DFT results

tetragonal AsGaO3 in P4mm, no. 99 / rev-vdW-DF2 / direction-averaged hole mass mh (harmonic mean): 1.076 m_e
triclinic C8H7BrO2Ru in P-1, no. 2, pressure: 4 GPa / HSE06+D3(BJ) / mean atomic volume: 9.7 Å³ per atom [experimental value: C8H7BrO2Ru (P-1) at ambient pressure: volume = 12.71 Å³/atom (298 K, diffraction)]
WSnS4 in Cm / r2SCAN (remark: doubtful: it includes the strain energy of another functional's geometry) / E_f: -0.37 eV atom⁻¹
IrCu4Al2 in R-3m / PBEsol / DOS near EF (about ±0.2 eV): 0.357 states/eV per atom
tetragonal Cs2Ba2AsSb in P4mm, no. 99 / PBEsol+D3(BJ)+U+SOC / direction-averaged hole mass mh (harmonic mean): 0.833 m_e
In2Al5P6As in R3m / r2SCAN / E_f: -0.60 eV atom⁻¹
tetragonal TiCoCu in I4mm, no. 107, pressure: 7.5 GPa / PBEsol / DOS near EF (about ±0.2 eV): 0.750 states/eV per atom / mean Fermi velocity ⟨vF⟩: 2.122 10⁵ m/s / degree of spin polarisation around EF: -4.06 % / max. atomic spin moment ms: 0.330 Bohr magnetons
tetragonal MgZr2ScRu2 in P4/mmm, no. 123 / vdW-DF / DOS near EF (about ±0.4 eV): 0.644 states/eV per atom
tetragonal Ca2PH in P4/nmm, no. 129 / r2SCAN / G_VRH: 38.13 GPa / VRH-averaged elastic modulus E: 92.99 GPa / C11: 91.98 GPa / C12: 41.91 GPa / C13: 19.27 GPa
monoclinic Sr2MgAl3 in Cm, no. 8 / r2SCAN / DOS near EF (about ±0.2 eV): 0.429 states/eV per atom / G_VRH: 27.88 GPa / VRH-averaged elastic modulus E: 67.96 GPa / νH: 0.219 / polycrystalline P-wave velocity: 5.178 km/s / vt (polycrystal): 3.107 km/s
hexagonal Ga2AsTe in P63/mmc, no. 194 / PBEsol / C44: 11.45 GPa / νH: 0.387 / polycrystalline P-wave velocity: 3.709 km/s / vt (polycrystal): 1.591 km/s / ΘD (elastic): 193.0 K
orthorhombic Ru4NiCu3Al8 in Amm2, no. 38, +0.5% isotropic strain within the (010) plane / r2SCAN / largest Ru–ligand distance in the first coordination shell: 3.067 angstrom / out-of-plane strain ε⊥ for the (010) orientation: -0.410 %